Relaxed structures from a DFT study of Gd on Nb's site in LiNbO3 (R3c)

They can include metastable forms and reference structures, such as a clean host or a free molecule. Learned potentials proposed many of the starting structures, and made any amorphous part.

A periodic cell (GdLi16Nb15O48, charge -1, net moment 1 μB), relaxed in HSE06 with forces of up to 0.15 eV/Å left:
80
Lattice="-5.1376 -8.8986 0 -10.2753 0 0 -5.1376 -2.9662 -9.2559" pbc="T T T"
Nb -17.941 -10.359 -8.574
Nb -12.896 -10.386 -8.588
Nb -15.425 -5.932 -8.556
Nb -10.275 -5.926 -8.528
O -9.33 -10.462 -7.808
O -6.823 -2.845 -7.798
O -14.515 -10.583 -7.683
O -17.324 -8.844 -7.67
O -12.239 -8.845 -7.729
O -14.432 -7.287 -7.662
O -9.27 -7.252 -7.666
O -6.768 -6.155 -7.659
O -14.675 -4.481 -7.74
O -9.619 -4.416 -7.665
O -11.826 -2.791 -7.673
O -11.897 -6.156 -7.64
Li -15.455 -8.932 -6.964
Li -10.3 -8.858 -7.044
Li -7.697 -4.478 -6.938
Li -12.799 -4.428 -6.921
Nb -12.939 -7.447 -6.294
Nb -7.742 -7.434 -6.204
Nb -10.263 -2.989 -6.218
Gd -5.138 -2.928 -6.231
O -11.158 -9.922 -5.365
O -13.888 -8.736 -5.354
O -11.222 -7.739 -5.375
O -13.455 -5.954 -5.355
O -8.62 -3.147 -5.354
O -16.037 -10.358 -5.332
O -8.697 -8.785 -5.341
O -16.369 -7.647 -5.323
O -8.431 -5.969 -5.33
O -6.296 -4.52 -5.295
O -11.17 -4.338 -5.347
O -13.472 -3.217 -5.289
Li -12.941 -10.343 -4.589
Li -5.157 -5.967 -4.616
Li -10.254 -5.905 -4.554
Li -12.791 -1.498 -4.642
Nb -15.438 -8.899 -3.912
Nb -7.623 -4.458 -3.939
Nb -12.844 -4.379 -3.928
Nb -10.265 -8.896 -3.837
O -9.595 -7.36 -3.059
O -11.794 -5.789 -3.089
O -9.345 -4.673 -3.054
O -4.205 -4.664 -3.054
O -7.033 -2.895 -3.063
O -4.167 -1.394 -3.07
O -6.794 -9.133 -3.036
O -14.785 -7.382 -3.045
O -6.722 -5.772 -2.953
O -9.267 -1.3 -3.033
O -11.887 -9.067 -2.931
O -12.156 -2.948 -2.939
Li -12.817 -7.365 -2.332
Li -7.714 -7.397 -2.297
Li -10.219 -2.993 -2.346
Li -5.137 -3.006 -2.27
Nb -10.29 -5.881 -1.669
Nb -5.131 -5.938 -1.6
Nb -7.707 -1.484 -1.586
Nb -2.56 -1.496 -1.589
O -8.395 -8.86 -0.789
O -11.28 -7.224 -0.765
O -8.653 -6.156 -0.77
O -13.743 -6.119 -0.773
O -8.705 -2.832 -0.759
O -13.485 -8.879 -0.717
O -6.129 -7.248 -0.739
O -10.918 -4.39 -0.739
O -5.752 -4.405 -0.719
O -3.57 -2.796 -0.712
O -11.216 -1.672 -0.689
O -6.077 -1.712 -0.692
Li -7.698 -4.493 -0.078
Li -10.304 -8.873 -0.015
Li -5.135 -8.862 -0.003
Li -12.837 -4.453 -0.002

A periodic cell (GdLi16Nb15O48, charge -2), relaxed in HSE06:
80
Lattice="-5.1376 -8.8986 0 -10.2753 0 0 -5.1376 -2.9662 -9.2559" pbc="T T T"
Li -5.142 -2.962 -9.24
Nb -17.951 -10.355 -8.565
Nb -12.883 -10.363 -8.563
Nb -15.409 -5.972 -8.563
Nb -10.276 -5.929 -8.531
O -9.331 -10.465 -7.795
O -14.671 -4.493 -7.788
O -6.83 -2.848 -7.793
O -14.51 -10.576 -7.674
O -17.317 -8.848 -7.67
O -12.222 -8.846 -7.671
O -14.421 -7.28 -7.669
O -9.29 -7.254 -7.664
O -6.784 -6.166 -7.675
O -11.919 -6.131 -7.666
O -9.626 -4.414 -7.663
O -11.828 -2.79 -7.669
Li -15.413 -8.903 -6.953
Li -10.314 -8.888 -6.934
Li -7.694 -4.488 -6.948
Li -12.818 -4.417 -6.946
Nb -12.839 -7.388 -6.213
Nb -7.736 -7.417 -6.214
Nb -10.264 -2.986 -6.212
Gd -5.14 -2.965 -6.218
O -8.697 -8.764 -5.359
O -13.522 -5.889 -5.354
O -16.031 -10.346 -5.334
O -11.064 -10.065 -5.286
O -13.858 -8.707 -5.335
O -16.368 -7.642 -5.325
O -11.229 -7.516 -5.333
O -8.437 -5.963 -5.339
O -6.312 -4.547 -5.29
O -11.173 -4.324 -5.338
O -13.461 -3.186 -5.287
O -8.622 -3.144 -5.348
Li -17.934 -10.374 -4.643
Li -12.878 -10.341 -4.627
Li -5.161 -5.974 -4.625
Li -10.276 -5.935 -4.572
Nb -10.33 -8.954 -3.926
Nb -15.414 -8.895 -3.919
Nb -7.634 -4.462 -3.928
Nb -12.867 -4.373 -3.927
O -9.646 -7.364 -3.065
O -11.834 -5.764 -3.062
O -9.353 -4.678 -3.065
O -6.776 -9.118 -3.036
O -14.784 -7.372 -3.036
O -4.23 -4.637 -3.042
O -7.04 -2.92 -3.036
O -9.272 -1.307 -3.035
O -4.152 -1.345 -3.038
O -11.927 -9.073 -2.944
O -6.736 -5.788 -2.943
O -12.169 -2.939 -2.942
Li -12.823 -7.362 -2.326
Li -7.762 -7.419 -2.325
Li -10.245 -3.013 -2.32
Li -5.136 -2.968 -2.273
Nb -10.28 -5.933 -1.699
Nb -5.143 -5.933 -1.595
Nb -7.712 -1.478 -1.593
Nb -2.57 -1.48 -1.595
O -8.384 -8.848 -0.772
O -11.29 -7.235 -0.76
O -8.649 -6.159 -0.755
O -13.752 -6.115 -0.767
O -10.897 -4.409 -0.76
O -8.704 -2.836 -0.773
O -13.494 -8.879 -0.712
O -6.122 -7.242 -0.716
O -5.769 -4.404 -0.709
O -3.582 -2.79 -0.709
O -11.225 -1.679 -0.708
O -6.078 -1.7 -0.7
Li -10.298 -8.87 -0.018
Li -7.719 -4.478 -0.031
Li -12.816 -4.44 -0.025

A periodic cell (GdLi16Nb15O48, charge -1, net moment 1 μB), relaxed in HSE06 with forces of up to 0.19 eV/Å left:
80
Lattice="-5.1376 -8.8986 0 -10.2753 0 0 -5.1376 -2.9662 -9.2559" pbc="T T T"
Nb -17.938 -10.352 -8.574
Nb -12.888 -10.384 -8.57
Nb -15.413 -5.957 -8.549
Nb -10.276 -5.917 -8.538
O -9.33 -10.46 -7.807
O -14.659 -4.483 -7.76
O -6.825 -2.858 -7.798
O -14.511 -10.584 -7.673
O -12.213 -8.865 -7.684
O -17.32 -8.846 -7.663
O -14.415 -7.282 -7.661
O -9.261 -7.242 -7.679
O -6.766 -6.157 -7.65
O -9.625 -4.413 -7.667
O -11.828 -2.792 -7.674
O -11.899 -6.162 -7.646
Li -10.261 -8.843 -7.077
Li -15.433 -8.921 -6.952
Li -7.704 -4.479 -6.937
Li -12.787 -4.442 -6.933
Gd -5.117 -2.968 -6.257
Nb -12.883 -7.442 -6.249
Nb -7.748 -7.43 -6.209
Nb -10.274 -2.986 -6.215
O -8.734 -8.785 -5.37
O -16.043 -10.357 -5.329
O -11.211 -10.018 -5.308
O -13.888 -8.727 -5.349
O -11.216 -7.695 -5.343
O -16.379 -7.647 -5.319
O -8.435 -5.972 -5.326
O -13.47 -5.941 -5.348
O -6.298 -4.524 -5.293
O -11.179 -4.341 -5.35
O -13.469 -3.211 -5.284
O -8.634 -3.16 -5.35
Li -15.429 -5.972 -4.618
Li -10.283 -5.921 -4.587
Li -12.81 -1.487 -4.642
Li -7.862 -1.471 -4.587
Nb -15.439 -8.889 -3.914
Nb -7.627 -4.456 -3.936
Nb -12.846 -4.381 -3.921
Nb -10.272 -8.86 -3.836
O -11.791 -5.784 -3.078
O -4.21 -4.661 -3.05
O -7.036 -2.889 -3.068
O -4.175 -1.373 -3.089
O -6.795 -9.127 -3.036
O -14.79 -7.378 -3.04
O -9.574 -7.36 -3.028
O -9.347 -4.673 -3.045
O -9.265 -1.295 -3.038
O -11.883 -9.043 -2.92
O -6.728 -5.771 -2.948
O -12.161 -2.943 -2.936
Li -12.821 -7.353 -2.322
Li -7.703 -7.396 -2.277
Li -10.227 -2.986 -2.34
Li -5.137 -2.982 -2.284
Nb -10.281 -5.87 -1.66
Nb -5.135 -5.928 -1.596
Nb -7.712 -1.478 -1.592
Nb -2.555 -1.488 -1.59
O -8.392 -8.849 -0.787
O -11.278 -7.215 -0.758
O -13.746 -6.114 -0.769
O -8.709 -2.826 -0.765
O -13.486 -8.873 -0.719
O -6.132 -7.243 -0.733
O -8.654 -6.139 -0.74
O -10.922 -4.381 -0.734
O -5.762 -4.403 -0.714
O -3.582 -2.787 -0.722
O -11.224 -1.668 -0.69
O -6.08 -1.707 -0.695
Li -10.3 -8.867 -0.021
Li -5.134 -8.867 -0.013
Li -7.7 -4.476 -0.04
Li -2.565 -4.436 -0.007

A periodic cell (GdLi16Nb15O48, charge +4), relaxed in DD-RSH-CAM with forces of up to 0.31 eV/Å left:
80
Lattice="-5.1376 -8.8986 0 -10.2753 0 0 -5.1376 -2.9662 -9.2559" pbc="T T T"
Li -12.823 -7.436 -9.185
Li -15.462 -3.213 -9.191
Nb -17.934 -10.233 -8.929
Nb -15.369 -6.04 -8.587
Nb -10.266 -5.964 -8.544
Nb -12.888 -10.457 -8.422
O -11.914 -6.288 -7.767
O -6.765 -6.237 -7.768
O -17.303 -8.923 -7.65
O -14.39 -7.315 -7.672
O -14.761 -4.524 -7.75
O -14.566 -10.671 -7.578
O -12.238 -8.948 -7.573
O -9.232 -7.149 -7.591
O -9.81 -4.374 -7.609
O -6.852 -2.907 -7.608
O -9.062 -10.634 -7.349
Li -12.867 -4.696 -7.26
Li -7.811 -4.626 -7.34
O -12.226 -2.773 -7.329
Li -15.33 -8.952 -6.911
Li -10.329 -8.839 -6.719
O -13.248 -2.297 -6.473
Nb -7.559 -7.591 -6.39
Nb -12.833 -7.413 -6.239
Nb -10.168 -2.951 -6.113
Gd -5.243 -3.236 -6.032
O -13.397 -5.799 -5.504
O -7.886 -5.652 -5.472
O -16.311 -7.682 -5.358
O -15.972 -10.332 -5.258
O -8.699 -8.523 -5.303
O -11.24 -7.573 -5.31
O -6.647 -4.958 -5.298
O -11.306 -4.229 -5.265
O -10.924 -10.17 -5.216
O -13.842 -8.634 -5.244
O -8.642 -3.164 -5.164
Li -15.274 -6.064 -4.653
Li -12.83 -10.231 -4.55
Li -7.599 -10.091 -4.508
Li -10.438 -6.053 -4.496
Nb -15.4 -8.886 -3.892
Nb -10.35 -8.948 -3.916
Nb -12.722 -4.455 -3.941
O -4.295 -4.161 -3.919
Nb -7.776 -4.402 -3.69
O -12.262 -2.894 -3.054
O -6.746 -9.076 -3.012
O -9.755 -7.265 -3.03
O -14.841 -7.207 -3.029
O -9.448 -4.678 -2.999
O -7.034 -2.917 -2.971
O -9.244 -1.205 -2.967
O -4.081 -1.211 -3.022
O -11.931 -9.102 -2.921
O -12.031 -5.778 -2.924
Li -12.917 -7.446 -2.773
O -6.846 -5.776 -2.776
Li -7.902 -7.554 -2.418
Li -5.026 -2.957 -2.406
Li -10.344 -2.91 -2.263
Nb -10.191 -5.965 -1.595
Nb -2.554 -1.465 -1.603
Nb -5.356 -6.088 -1.547
Nb -7.699 -1.462 -1.537
O -10.913 -4.471 -0.758
O -5.636 -4.441 -0.774
O -8.706 -2.816 -0.768
O -11.223 -1.77 -0.753
O -8.29 -8.834 -0.706
O -8.663 -6.189 -0.651
O -13.791 -6.116 -0.68
O -3.61 -2.721 -0.706
O -13.513 -8.85 -0.585
O -11.209 -7.357 -0.603
O -6.119 -1.675 -0.639
O -6.082 -7.314 -0.493
Li -2.52 -4.254 -0.131
Li -4.984 -0.131 -0.1

A periodic cell (GdLi16Nb15O48, charge +3, net moment 1 μB), relaxed in DD-RSH-CAM with forces of up to 0.21 eV/Å left:
80
Lattice="-5.1376 -8.8986 0 -10.2753 0 0 -5.1376 -2.9662 -9.2559" pbc="T T T"
Li -12.798 -7.429 -9.205
Li -15.495 -3.201 -9.19
Li -10.165 -3.123 -9.247
Nb -17.689 -10.473 -8.765
Nb -15.382 -6.008 -8.576
Nb -10.235 -5.984 -8.551
Nb -12.87 -10.43 -8.456
O -11.892 -6.249 -7.751
O -6.776 -6.241 -7.752
O -14.393 -7.293 -7.681
O -14.789 -4.508 -7.715
O -11.764 -2.841 -7.731
O -14.513 -10.623 -7.585
O -17.29 -8.956 -7.643
O -12.225 -8.915 -7.605
O -9.235 -7.236 -7.622
O -9.67 -4.464 -7.636
O -6.854 -2.892 -7.638
Li -7.791 -4.609 -7.289
O -9.049 -10.71 -7.198
Li -12.764 -4.588 -7.25
Li -15.292 -8.915 -6.882
Li -10.395 -8.75 -6.727
Nb -7.569 -7.613 -6.406
Nb -12.852 -7.38 -6.245
Nb -10.209 -2.928 -6.186
O -13.603 -2.144 -6.101
Gd -5.374 -3.227 -5.954
O -13.441 -5.802 -5.498
O -16.315 -7.69 -5.368
O -7.933 -5.723 -5.422
O -11.397 -4.195 -5.36
O -15.965 -10.328 -5.277
O -13.849 -8.639 -5.281
O -8.713 -8.508 -5.311
O -11.248 -7.531 -5.325
O -6.718 -4.994 -5.34
O -10.998 -10.111 -5.212
O -8.679 -3.202 -5.235
Li -12.893 -10.265 -4.576
Li -15.316 -6.062 -4.608
Li -7.6 -10.09 -4.477
Li -10.413 -6.003 -4.548
Nb -12.759 -4.426 -3.983
Nb -15.389 -8.869 -3.898
Nb -10.387 -8.914 -3.905
O -4.332 -4.175 -3.898
Nb -7.76 -4.451 -3.67
O -9.736 -7.23 -3.074
O -12.278 -2.857 -3.103
O -6.737 -9.077 -3.022
O -14.837 -7.218 -3.037
O -9.478 -4.635 -3.023
O -7.038 -2.903 -3.033
O -9.241 -1.216 -2.989
O -4.111 -1.188 -3.029
O -11.944 -9.049 -2.891
O -12.044 -5.72 -2.94
O -6.814 -5.742 -2.784
Li -12.92 -7.369 -2.499
Li -7.853 -7.513 -2.414
Li -5.069 -2.959 -2.389
Li -10.352 -2.884 -2.299
Nb -10.174 -5.925 -1.63
Nb -2.582 -1.47 -1.605
Nb -7.697 -1.468 -1.55
Nb -5.199 -6.128 -1.443
O -5.646 -4.469 -0.762
O -8.714 -2.812 -0.766
O -3.598 -2.779 -0.753
O -11.238 -1.765 -0.756
O -8.314 -8.854 -0.709
O -11.186 -7.334 -0.723
O -8.643 -6.171 -0.689
O -10.911 -4.471 -0.747
O -6.103 -1.732 -0.689
O -13.514 -8.895 -0.559
O -13.781 -6.245 -0.646
O -6.073 -7.365 -0.507
Li -12.816 -4.41 -0.15

A periodic cell (GdLi16Nb15O48, charge +2), relaxed in DD-RSH-CAM with forces of up to 0.18 eV/Å left:
80
Lattice="-5.1376 -8.8986 0 -10.2753 0 0 -5.1376 -2.9662 -9.2559" pbc="T T T"
Li -12.765 -7.444 -9.24
Nb -17.695 -10.303 -8.704
Nb -15.321 -5.969 -8.629
Nb -12.886 -10.373 -8.503
Nb -10.247 -5.976 -8.542
O -14.688 -4.466 -7.824
O -17.238 -8.809 -7.737
O -9.243 -7.241 -7.661
O -11.9 -6.231 -7.687
O -6.766 -6.103 -7.665
O -6.778 -2.826 -7.717
O -14.497 -10.639 -7.63
O -12.285 -8.863 -7.602
O -14.429 -7.235 -7.632
O -9.719 -4.434 -7.642
O -11.892 -2.774 -7.634
O -9.165 -10.211 -7.368
Li -12.725 -4.549 -7.264
Li -7.799 -4.395 -6.962
Li -15.355 -8.91 -6.901
Li -10.448 -8.708 -6.884
Nb -7.554 -7.263 -6.389
Nb -12.864 -7.361 -6.206
Nb -10.317 -2.986 -6.205
Gd -5.216 -3.026 -6.211
O -8.541 -10.178 -6.112
O -8.716 -8.929 -5.528
O -13.507 -5.758 -5.383
O -15.977 -10.345 -5.304
O -13.867 -8.642 -5.306
O -16.373 -7.68 -5.338
O -11.26 -7.556 -5.317
O -8.413 -6.1 -5.309
O -11.455 -4.197 -5.334
O -8.724 -3.293 -5.324
O -11.093 -10.128 -5.204
O -6.345 -4.569 -5.242
Li -10.184 -6.047 -4.645
Li -5.159 -5.982 -4.55
Li -7.808 -1.505 -4.633
Li -12.591 -1.435 -4.375
Nb -10.436 -8.997 -3.859
Nb -15.39 -8.899 -3.898
Nb -7.627 -4.5 -3.891
Nb -12.768 -4.64 -3.811
O -9.671 -7.404 -3.06
O -9.42 -4.75 -3.069
O -4.208 -4.66 -3.115
O -12.295 -2.971 -3.113
O -4.147 -1.336 -3.06
O -6.757 -9.164 -3.035
O -14.81 -7.364 -3.015
O -7.11 -2.97 -3.011
O -9.258 -1.283 -3.006
O -11.967 -9.094 -2.864
O -11.894 -5.902 -2.907
O -6.744 -5.807 -2.889
Li -7.746 -7.511 -2.4
Li -10.306 -2.975 -2.396
Li -12.938 -7.471 -2.29
Li -5.144 -3.036 -2.277
Nb -10.112 -5.913 -1.694
Nb -5.172 -5.995 -1.557
Nb -2.609 -1.507 -1.6
Nb -7.726 -1.485 -1.545
O -11.243 -1.795 -0.783
O -8.321 -8.892 -0.729
O -11.182 -7.307 -0.693
O -13.757 -6.23 -0.711
O -8.589 -6.192 -0.713
O -10.872 -4.496 -0.746
O -5.718 -4.444 -0.709
O -8.721 -2.867 -0.744
O -3.602 -2.805 -0.718
O -6.112 -1.746 -0.688
O -13.493 -8.903 -0.62
O -6.085 -7.264 -0.617
Li -10.351 -0.138 -0.151
Li -12.825 -4.471 -0.131
Li -5.064 -0.102 -0.02

A periodic cell (GdLi16Nb15O48, charge +1, net moment 1 μB), relaxed in DD-RSH-CAM with forces of up to 0.22 eV/Å left:
80
Lattice="-5.1376 -8.8986 0 -10.2753 0 0 -5.1376 -2.9662 -9.2559" pbc="T T T"
Li -17.961 -7.401 -9.234
Li -12.802 -7.375 -9.237
Nb -17.609 -10.315 -8.759
Nb -15.432 -5.983 -8.571
Nb -12.893 -10.336 -8.525
Nb -10.251 -5.977 -8.545
O -14.75 -4.466 -7.813
O -6.876 -2.873 -7.8
O -11.73 -2.806 -7.757
O -17.285 -8.869 -7.683
O -11.917 -6.195 -7.706
O -6.788 -6.166 -7.672
O -14.488 -10.584 -7.639
O -12.241 -8.866 -7.588
O -9.267 -7.267 -7.648
O -14.414 -7.236 -7.649
O -9.686 -4.457 -7.646
O -9.003 -10.608 -7.323
Li -12.768 -4.498 -7.305
Li -7.874 -4.574 -6.991
Li -15.388 -8.858 -6.882
Li -10.401 -8.717 -6.729
Nb -7.724 -7.395 -6.198
Nb -12.868 -7.332 -6.22
Gd -5.442 -3.08 -6.214
Nb -10.278 -2.961 -6.216
O -13.617 -2.107 -6.216
O -13.503 -5.734 -5.387
O -8.658 -3.233 -5.366
O -15.972 -10.322 -5.326
O -11.046 -10.065 -5.254
O -8.741 -8.653 -5.306
O -13.868 -8.611 -5.31
O -16.382 -7.663 -5.309
O -11.281 -7.49 -5.314
O -8.429 -5.946 -5.332
O -11.41 -4.172 -5.339
O -6.285 -4.678 -5.152
Li -10.198 -5.998 -4.652
Li -12.89 -10.304 -4.572
Li -15.381 -6.03 -4.569
Li -7.574 -10.134 -4.546
Nb -10.346 -8.958 -3.895
Nb -15.398 -8.89 -3.91
Nb -7.615 -4.522 -3.875
Nb -12.77 -4.598 -3.823
O -9.426 -4.682 -3.066
O -4.194 -4.668 -3.081
O -12.303 -2.941 -3.12
O -6.759 -9.149 -3.047
O -14.806 -7.356 -3.013
O -9.673 -7.336 -3.035
O -7.083 -2.957 -3.041
O -9.247 -1.266 -3.023
O -4.15 -1.328 -3.048
O -11.926 -9.091 -2.916
O -11.886 -5.852 -2.922
O -6.782 -5.806 -2.826
Li -12.893 -7.488 -2.372
Li -7.753 -7.519 -2.371
Li -5.14 -3.021 -2.265
Li -10.283 -2.917 -2.344
Nb -10.094 -5.86 -1.713
Nb -7.705 -1.49 -1.568
Nb -2.607 -1.5 -1.618
Nb -5.14 -6.001 -1.545
O -8.33 -8.863 -0.786
O -8.721 -2.814 -0.764
O -11.243 -1.783 -0.795
O -11.122 -7.291 -0.743
O -13.745 -6.239 -0.668
O -8.575 -6.138 -0.713
O -10.888 -4.479 -0.731
O -5.706 -4.448 -0.704
O -3.595 -2.793 -0.71
O -6.086 -1.766 -0.706
O -13.445 -8.889 -0.636
O -6.057 -7.269 -0.609
Li -10.314 -0.166 -0.138
Li -5.055 -0.127 -0.015

A periodic cell (GdLi16Nb15O48), relaxed in DD-RSH-CAM with forces of up to 0.10 eV/Å left:
80
Lattice="-5.1376 -8.8986 0 -10.2753 0 0 -5.1376 -2.9662 -9.2559" pbc="T T T"
Li -12.823 -7.378 -9.247
Li -7.701 -7.405 -9.244
Nb -17.696 -10.323 -8.66
Nb -15.446 -5.989 -8.581
Nb -12.861 -10.334 -8.522
Nb -10.263 -5.951 -8.533
O -14.791 -4.483 -7.83
O -11.635 -2.792 -7.793
O -6.807 -2.838 -7.803
O -17.264 -8.847 -7.676
O -9.278 -7.265 -7.66
O -14.416 -7.241 -7.666
O -6.807 -6.172 -7.679
O -11.919 -6.142 -7.692
O -14.44 -10.572 -7.621
O -12.22 -8.833 -7.608
O -9.639 -4.456 -7.642
O -8.902 -10.705 -7.277
Li -12.856 -4.33 -7.127
Li -7.797 -4.545 -6.972
Li -15.374 -8.859 -6.899
Li -10.318 -8.812 -6.769
Nb -7.739 -7.392 -6.203
Nb -12.856 -7.326 -6.234
Nb -10.267 -2.968 -6.216
Gd -5.35 -3.046 -6.173
O -13.51 -2.478 -6.111
O -13.514 -5.713 -5.407
O -8.644 -3.214 -5.361
O -15.953 -10.321 -5.343
O -11.075 -10.041 -5.268
O -8.756 -8.658 -5.33
O -13.871 -8.588 -5.317
O -16.396 -7.653 -5.306
O -11.289 -7.466 -5.303
O -8.446 -5.949 -5.331
O -11.342 -4.211 -5.324
O -6.315 -4.662 -5.183
Li -17.928 -10.236 -4.717
Li -12.906 -10.303 -4.595
Li -15.406 -6.021 -4.585
Li -10.219 -5.952 -4.634
Nb -15.423 -8.889 -3.912
Nb -10.359 -8.949 -3.909
Nb -7.64 -4.504 -3.89
Nb -12.789 -4.588 -3.849
O -6.781 -9.145 -3.065
O -9.427 -4.71 -3.065
O -4.213 -4.66 -3.084
O -12.311 -2.941 -3.138
O -4.181 -1.329 -3.053
O -14.813 -7.355 -3.017
O -9.689 -7.344 -3.034
O -7.085 -2.953 -3.047
O -9.262 -1.267 -3.031
O -11.935 -9.094 -2.92
O -11.913 -5.841 -2.94
O -6.784 -5.793 -2.845
Li -7.754 -7.496 -2.357
Li -10.297 -2.956 -2.355
Li -12.887 -7.491 -2.304
Li -5.153 -3 -2.266
Nb -10.138 -5.903 -1.681
Nb -5.156 -5.978 -1.557
Nb -7.716 -1.491 -1.569
Nb -2.617 -1.494 -1.637
O -8.334 -8.86 -0.784
O -10.91 -4.466 -0.759
O -8.73 -2.83 -0.778
O -11.259 -1.782 -0.811
O -11.199 -7.262 -0.739
O -8.595 -6.145 -0.705
O -5.726 -4.439 -0.702
O -3.603 -2.789 -0.727
O -6.088 -1.759 -0.714
O -13.461 -8.899 -0.65
O -6.079 -7.261 -0.644
O -13.783 -6.231 -0.639
Li -10.323 -0.16 -0.076
Li -5.097 -0.064 -0.041

A periodic cell (GdLi16Nb15O48, charge -2), relaxed in DD-RSH-CAM with forces of up to 0.23 eV/Å left:
80
Lattice="-5.1376 -8.8986 0 -10.2753 0 0 -5.1376 -2.9662 -9.2559" pbc="T T T"
Li -10.279 -11.86 -9.252
Nb -12.89 -10.359 -8.566
Nb -17.944 -10.35 -8.567
Nb -15.408 -5.981 -8.567
Nb -10.277 -5.93 -8.534
O -9.314 -10.475 -7.799
O -14.689 -4.501 -7.793
O -6.829 -2.829 -7.798
O -14.501 -10.588 -7.676
O -12.239 -8.854 -7.665
O -17.332 -8.849 -7.672
O -14.415 -7.265 -7.67
O -9.28 -7.232 -7.661
O -11.904 -6.151 -7.663
O -6.769 -6.177 -7.668
O -9.65 -4.417 -7.66
O -11.825 -2.772 -7.663
Li -15.412 -8.902 -6.959
Li -7.696 -4.487 -6.951
Li -10.313 -8.885 -6.938
Li -12.818 -4.419 -6.949
Nb -12.844 -7.389 -6.213
Nb -7.734 -7.423 -6.213
Nb -10.259 -2.981 -6.211
Gd -5.141 -2.963 -6.234
O -8.704 -8.749 -5.359
O -13.506 -5.891 -5.355
O -16.013 -10.35 -5.331
O -11.045 -10.068 -5.272
O -13.864 -8.69 -5.331
O -16.379 -7.656 -5.322
O -11.244 -7.527 -5.33
O -8.419 -5.97 -5.335
O -6.317 -4.529 -5.275
O -11.176 -4.305 -5.335
O -13.474 -3.2 -5.272
O -8.631 -3.157 -5.349
Li -17.932 -10.379 -4.648
Li -12.875 -10.336 -4.634
Li -5.166 -5.974 -4.631
Li -10.276 -5.934 -4.58
Nb -10.326 -8.956 -3.921
Nb -15.415 -8.896 -3.919
Nb -7.637 -4.457 -3.921
Nb -12.869 -4.377 -3.919
O -9.664 -7.365 -3.064
O -11.824 -5.75 -3.061
O -9.345 -4.693 -3.065
O -6.763 -9.138 -3.038
O -14.808 -7.373 -3.037
O -4.218 -4.651 -3.041
O -7.058 -2.924 -3.035
O -9.262 -1.286 -3.037
O -4.146 -1.327 -3.036
O -11.91 -9.087 -2.939
O -6.732 -5.766 -2.938
O -12.191 -2.947 -2.937
Li -12.82 -7.363 -2.333
Li -7.763 -7.415 -2.332
Li -10.247 -3.016 -2.328
Li -5.137 -2.968 -2.273
Nb -10.279 -5.931 -1.705
Nb -5.143 -5.934 -1.591
Nb -7.714 -1.479 -1.591
Nb -2.568 -1.478 -1.591
O -8.365 -8.848 -0.777
O -11.296 -7.217 -0.76
O -8.661 -6.174 -0.755
O -13.761 -6.131 -0.772
O -10.879 -4.412 -0.759
O -8.714 -2.82 -0.778
O -13.473 -8.885 -0.709
O -6.128 -7.222 -0.713
O -5.747 -4.409 -0.706
O -3.59 -2.769 -0.706
O -11.241 -1.694 -0.705
O -6.093 -1.718 -0.697
Li -10.299 -8.871 -0.024
Li -7.718 -4.478 -0.036
Li -12.815 -4.439 -0.031

A periodic cell (GdLi16Nb15O48, charge -1, net moment 1 μB), relaxed in DD-RSH-CAM with forces of up to 0.18 eV/Å left:
80
Lattice="-5.1376 -8.8986 0 -10.2753 0 0 -5.1376 -2.9662 -9.2559" pbc="T T T"
Nb -12.894 -10.384 -8.566
Nb -17.932 -10.342 -8.576
Nb -15.404 -5.99 -8.552
Nb -10.276 -5.911 -8.554
O -9.319 -10.445 -7.817
O -14.634 -4.524 -7.804
O -6.831 -2.854 -7.816
O -14.508 -10.599 -7.675
O -12.21 -8.897 -7.655
O -17.333 -8.841 -7.668
O -14.39 -7.283 -7.667
O -9.236 -7.213 -7.692
O -11.874 -6.2 -7.651
O -9.661 -4.409 -7.672
O -11.837 -2.771 -7.667
O -6.741 -6.165 -7.638
Li -10.244 -8.799 -7.116
Li -15.432 -8.92 -6.952
Li -12.754 -4.467 -6.929
Li -7.722 -4.482 -6.936
Gd -5.088 -3.022 -6.319
Nb -12.857 -7.437 -6.23
Nb -7.757 -7.426 -6.209
Nb -10.28 -2.983 -6.219
O -8.764 -8.765 -5.387
O -13.445 -5.936 -5.352
O -11.191 -4.319 -5.352
O -16.029 -10.358 -5.331
O -13.891 -8.713 -5.347
O -16.399 -7.667 -5.321
O -11.228 -7.71 -5.341
O -8.422 -5.977 -5.325
O -6.303 -4.511 -5.269
O -13.481 -3.216 -5.253
O -8.657 -3.186 -5.35
O -11.231 -10.182 -5.198
Li -5.175 -5.973 -4.608
Li -10.276 -5.869 -4.581
Li -12.817 -1.487 -4.636
Li -7.918 -1.489 -4.578
Nb -15.438 -8.882 -3.927
Nb -12.853 -4.376 -3.912
Nb -7.619 -4.446 -3.927
Nb -10.285 -8.827 -3.841
O -11.774 -5.761 -3.063
O -7.06 -2.889 -3.064
O -9.247 -1.267 -3.051
O -4.172 -1.321 -3.095
O -6.773 -9.152 -3.041
O -14.825 -7.371 -3.049
O -9.593 -7.352 -3.014
O -9.342 -4.688 -3.034
O -4.198 -4.673 -3.043
O -11.865 -9.041 -2.907
O -6.727 -5.748 -2.939
O -12.18 -2.948 -2.929
Li -7.705 -7.382 -2.265
Li -12.807 -7.34 -2.309
Li -10.225 -2.984 -2.349
Li -5.132 -2.958 -2.281
Nb -10.275 -5.867 -1.665
Nb -5.137 -5.93 -1.599
Nb -7.72 -1.473 -1.591
Nb -2.551 -1.475 -1.595
O -8.368 -8.842 -0.793
O -11.289 -7.189 -0.75
O -13.758 -6.132 -0.78
O -8.716 -2.814 -0.79
O -13.472 -8.876 -0.719
O -6.136 -7.221 -0.734
O -8.663 -6.155 -0.731
O -10.899 -4.384 -0.729
O -5.738 -4.406 -0.711
O -3.596 -2.759 -0.729
O -11.242 -1.687 -0.694
O -6.096 -1.727 -0.697
Li -5.138 -8.86 -0.059
Li -10.3 -8.864 -0.021
Li -7.691 -4.486 -0.039
Li -2.575 -4.431 -0.005
